Calculated properties

When Co2Na2TeO6 (C2/m) is measured, the ordered moment is 1.83 μB (for Co, 1.6 K, neutron powder diffraction). monoclinic Co2Na2TeO6 was studied in DFT-r2SCAN, where its maximum spin magnetic moment on a single atom equals 2.649 μB.
Within WC, GeBi2Se2Te2 (space group R-3m, no. 166) is found to have an electronic DOS in a window of about ±0.2 eV centered on the Fermi energy of 0.418 states/eV per atom.